First-principles data

TbRh2Ge2 (space group I4/mmm, no. 139) was studied in PBEsol, where its a-axis length equals 4.085 Å, its lattice parameter c equals 10.27 Å, its ρ equals 9.888 g/cm³, its average distance from each atom to its closest neighbor equals 2.574 Å and its shortest interatomic distance equals 2.430 Å. In the lab, it shows a = 4.114, c = 10.3 Å (diffraction).